the (110) rocksalt SrS surface in Fm3̄m (film thickness 12.8 Å) was studied in PBE, where its average nearest-neighbor distance equals 2.936 Å, its z_max − z_min of the slab's atomic positions equals 10.64 Å and its closest atom–atom distance equals 2.890 Å.
RuCuAl₄ in R3̄m was studied in SevenNet-l3i5 (machine-learned potential), where its V/N equals 16.9 Å3/atom.
A neutral Znᵢ center in Zn₂SiO₄ in I4̄2d (supercell size: 28 atoms, reference: pure elements) was studied in PET-OMat-S (machine-learned potential), where its formation enthalpy equals 4.13 eV.
A slab cut parallel to the (101̄0) plane of MgTe (approx. thickness 7 Å, Se instead of the outermost Te) was studied in r²SCAN, where its ionisation energy equals 5.83 eV.
The (100) surface of Ca4PSbO in I4mm (9.1 Å film) was studied in PBEsol, where its ionisation energy equals 2.64 eV.
Within PBE, the (110) surface of LiFe2ZnAs2 in Pmma (7.7 Å film) (remark: doubtful) is found to have a workfunction of 4.51 eV.
ordered CdTe₀.₇₅Se₀.₂₅ in P4̄3m was studied in vdW-DF-cx, where its B0 equals 47 GPa.
Sb₂STe₂ in P2₁/m was studied in PET-MAD-S 1.6 (machine-learned potential), where its Debye temperature (elastic) equals 154.9 K.
Fe₂RhCo in P4/mmm was studied in PBEsol, where its C12 equals 175.7 GPa, its C13 equals 194.8 GPa, its C33 equals 279.9 GPa, its C44 equals 136.1 GPa, its maximum local spin moment equals 2.906 μ_B and its isotropic Poisson ratio (VRH) equals 0.320.
P substituting for C (site 6 of 6) in SnSi5C6 in P3m1 (16.7% P) was studied in PBE, where its average distance from the impurity site to the 3 nearest atoms equals 2.184 Å and its volumetric strain based on volume per atom equals 21.61 %.
Within PBE, a slab cut parallel to the (001) plane of TiSe (with a thickness of about 9 Å) is found to have a length of lattice vector a of 3.471 Å, a b of 6.476 Å, an average nearest-neighbor distance of 2.538 Å and a z_max − z_min of the atomic positions of 8.621 Å.
A two-dimensional crystal of ordered InSe₀.₅S₀.₅ in P6₃mc (N = 2 layers) was studied in PW91, where its calculated minimum direct energy gap equals 1.227 eV.
A neutral V_{O} center (site 2 of 10) in ordered Ta₁.₅Nb₀.₅O₅ in Pm (28-atom simulation cell) was studied in PBE (remark: doubtful: the moment doesn't fit the electron count, so bands are partly filled on this k-mesh), where its net magnetic moment of the simulation cell (spin only) equals 0.666 μ_B and its maximum local spin moment equals 0.052 μ_B.
Within PBE, a two-dimensional crystal of 2H-WTe₂ in P6₃/mmc (1-layer slab) is found to have a calculated energy band gap of 1.02 eV. As measured, WTe2 (1T', 6-layer polytype) has a band gap of 0.06 eV (quantum spin Hall monolayer on bilayer graphene/6H-SiC, scanning tunneling spectroscopy).
A two-dimensional crystal of ScAlSe₃ in P3m1 (1-layer slab) was studied in rev-vdW-DF2 (remark: doubtful), where its ionisation energy equals 4.57 eV.
Within HSE06@PBE, HfSSe in P2₁/m is found to have a calculated maximum bandgap in the neighbourhood of the Fermi energy of 1.525 eV and a calculated energy of the lowest unoccupied state relative to the highest occupied state of 1.525 eV.
A neutral V_{Si} center in Ge₂SiN₄ in I4̄2d (28-atom simulation cell) was studied in PBEsol, where its average displacement of first-nearest-neighbor atoms away from the defect site equals 0.060 Å and its largest host-atom relaxation distance equals 0.130 Å.
Within PBE+D3(BJ), WSSe in R3m is found to have an average electron effective mass of 0.52 m_0.
KLaHfTiO₆ in F4̄3m was studied in SevenNet-l3i5 (machine-learned potential), where its ΔHf equals -3.10 eV per atom.
Within PBE, a neutral V_{Ta} center in TaWMoRu in F4̄3m (32-atom simulation cell) is found to have a N(E) within ~0.4 eV of EF of 0.573 states/eV per atom.
Within RPBE, delafossite PdCoO₂ in R3̄m is found to have a calculated energy band gap of 0.00 eV. When it is measured, the band gap is 0 eV (a metal, no gap).
Within WC, the (010) Ta₂O₅ surface in Cmmm (film thickness 6.6 Å) (remark: doubtful: it includes the strain energy of another functional's geometry) is found to have a surface energy σ of 0.81 J m-2.
Within PBE, the (11-20) surface of TiTaCAl in R3m (9.2 Å film) is found to have a surface energy σ of 2.51 J m-2.
Within rev-vdW-DF2, Sb substituting for Se (site 1 of 6) in PdTaNbSe6 in Cm (1 in 30) (remark: doubtful: it includes the strain energy of another functional's geometry) is found to have an energy of substitution of 1.48 eV.